First-principles data

Compound & Symmetry & Functional & E$_{form}$ [eV/atom] & expt. \\
\hline
stillwellite-type lead borophosphate & - & r²SCAN & -2.29 & - \\
Mo$_3$Te$_2$Se$_4$ & P3m1 & r2SCAN+rVV10 & -0.57 & - \\
TlLuTe$_2$ & R$\bar{3}$m & r2SCAN+rVV10 & -1.15 & - \\
barium calcium tungstate & I4/m & r²SCAN & -3.07 & - \\
MgNb2S4 & Pnnm & r²SCAN & -1.45 & - \\
MgBeS$_2$ & I$\bar{4}$2d & r²SCAN & -1.39 & - \\
Gd$_3$InO$_6$ & R$\bar{3}$ & r²SCAN & -3.25 & - \\
tellurium dioxide & Fdd2 & r²SCAN & -1.04 & TeO2 (P43212): formation enthalpy = -322.7 kJ/mol (298.15 K) \\
MgHg$_2$Se$_2$S & Cmc2$_1$ & r2SCAN+rVV10 & -0.65 & - \\
Ag$_5$In$_2$F$_{12}$ & C2/m & r²SCAN & -1.84 & - \\
TiOCl & Pmmn & r2SCAN+U+rVV10 & -2.66 & formation enthalpy = -761.5 kJ/mol (FeOCl type, 298 K) \\
Ag2S3SnTeZn & Cm, monoclinic & r2SCAN+rVV10 & -0.39 & - \\
CsNiPdF$_5$ & Imma & r2SCAN+U & -2.21 & - \\
GeV$_4$Te$_4$S$_4$ & F$\bar{4}$3m & r²SCAN & -0.77 & - \\
rock-salt YbSe & Fm-3m & r2SCAN+rVV10 & -2.29 & formation enthalpy = -443.9 kJ/mol (298 K, mean of second and third law, EuSe thermal functions used, Knudsen weight loss) \\
Zn$_4$OS$_3$ & P$\bar{4}$3m & r²SCAN & -1.07 & - \\
SnNb$_3$S$_6$ & P6$_3$/mcm & r²SCAN & -1.18 & - \\
cubic perovskite barium zirconate & - & r²SCAN & -3.60 & formation enthalpy = -1779.5 kJ/mol (298 K) \\
Rb$_2$NaVF$_6$ & R$\bar{3}$m & r2SCAN+U & -3.20 & - \\
TiCrP & P$\bar{6}$2m & r²SCAN & -0.94 & - \\
SrAl2O(BO3)2 & R-3c & r²SCAN & -3.06 & - \\
δ-yttrium(III) sulfide & - & r²SCAN & -2.40 & formation enthalpy = -2.446 eV/atom (298 K) \\
strontium borohydride & Pbcn & r²SCAN & -0.43 & - \\
AuNb(PO$_4$)$_2$ & C2/m & r²SCAN & -2.20 & - \\